Q: What does PBE give for ordered Si0.5Ge0.5 [P-6m2]?
A: The theoretical minimum direct band gap is 0.177 eV.

Task: estimate the PBE result for elpasolite Cs2LiYCl6 [Fm-3m] (+1% biaxial strain in the (110) plane).
Answer: theoretical minimum direct band gap 4.929 eV
In the lab, unstrained Cs2LiYCl6 (Fm-3m) shows a band gap of 7.5 eV (estimate from optical spectroscopy).